| Crystal | Space group | Theory | Atomic volume [Å^3/atom] | experimental value |
|---|---|---|---|---|
| Sc3Au4Al2 | Amm2, no. 38 | r2SCAN meta-GGA | 18.5 | - |
| Pr3O3I2Cl | C2/m, no. 12 | DFT (PBE) | 28.8 | - |
| Rb4N5S2(N3) | Pmm2 | r2SCAN+rVV10 | 22.7 | - |
| Tl3BS3 | P21/m, no. 11 | r2SCAN+rVV10 | 24.7 | volume = 24.98 Å³/atom (diffraction) |
| Ag2PdBr6 | R-3, no. 148 | rev-vdW-DF2 | 25.8 | - |
| Rh2TlBi | P-6m2 | r2SCAN meta-GGA | 20.6 | - |
| BaNiGe | Pnma, no. 62 | DFT (PBE) | 25.6 | volume = 25.03 Å³/atom (293 K, diffraction) |
| YSc3S6 | C2/m, no. 12 | r2SCAN meta-GGA | 22.8 | - |